Calculated properties

Formula & Symmetry & Case & experiment & Functional & Volume [Å^3/atom] \\
\hline
orthorhombic Fe4Co3Ni & No. 65 & -1.5% (001) biaxial strain & - & GGA-PBEsol & 10.9 \\
PbSrTi2O6 & P4mm & +1.5% uniaxial strain along [110] & - & WC & 12.1 \\
orthorhombic TaTi7Si8 & No. 47 & - & - & GGA-PBEsol & 14.4 \\
2H-tungsten diselenide & - & - & volume 20.15 Å³/atom (diffraction) & LDA & 19.5 \\
orthorhombic CaZrRh2In10 & No. 47 & - & - & GGA-PBE & 23.0 \\
PtCu3Al8 & C2 & - & - & SevenNet-0 (machine-learned potential) & 15.2 \\
InScO3 & R-3c & - & - & GGA-PBEsol & 12.2 \\
monoclinic Ag5CuGe2 & No. 6 & - & - & PBE+D3(BJ) & 16.3 \\
monoclinic W4Mo3 & No. 12 & - & - & EAM (force field) & 15.9 \\
In6AsSb5 & Cm & - & - & PBE+D3 & 34.8 \\
rhombohedral GaBAsSb & No. 160 & - & - & GGA-PBEsol & 20.4 \\
hexagonal chromium monosilicide & No. 194 & - & CrSi (P213): volume 12.33 Å³/atom (diffraction) & MACE-MPA-0 (machine-learned potential) & 17.3 \\
SnGe5N8 & I-4 & - & - & PET-MAD-S 1.6 (machine-learned potential) & 11.9 \\
monoclinic Sc2GaAlO6 & No. 8 & under uniaxial strain of -0.5% in the [100] direction & - & MACE-MPA-0 (machine-learned potential) & 11.0 \\
fcc copper & - & - & volume 11.49 Å³/atom (180 K, diffraction) & GGA-PBE & 12.2 \\
trigonal Zn2SeTe & No. 156 & under uniaxial strain of -3.6% in the [0001] direction & - & GGA-PBE & 26.1 \\
monoclinic HfTi3VN5 & No. 8 & - & - & r²SCAN & 9.8 \\
insizwaite (platinum dibismuthide) & - & - & volume 25.08 Å³/atom (diffraction) & LDA & 24.6 \\
La2YTaO7 & Cmmm & at 7.5 GPa & - & SCAN & 13.9 \\
monoclinic scandium aluminate & No. 8 & +0.75% (100) biaxial strain & unstrained ScAlO3 (Pnma): volume 9.30 Å³/atom (293 K, diffraction) & GGA-PBEsol & 11.2 \\
tetragonal CuGeO2 & No. 129 & - & - & LDA & 12.5 \\
chalcopyrite-type ZGP & - & - & volume 20.05 Å³/atom (diffraction) & r²SCAN & 19.9 \\
rhombohedral Ti3NbN4 & No. 166 & +3% (0001) biaxial strain & - & PET-OMat-S (machine-learned potential) & 10.3 \\
cubic PbRuO3 & No. 221 & at 7.5 GPa & - & GGA-PBEsol & 11.7 \\